Calculated properties

[DFT (PBEsol)] cubic pyrochlore calcium pyroniobate: unit-cell edge length a = 10.40 Å; vs measured: a = 10.34 Å (diffraction)
[PET-MAD-S 1.6 (machine-learned potential)] trigonal PtCuAl₃ (P3m1), neutral Pt vacancy defect, 30-atom cell, from the pure elements: formation enthalpy = 3.62 eV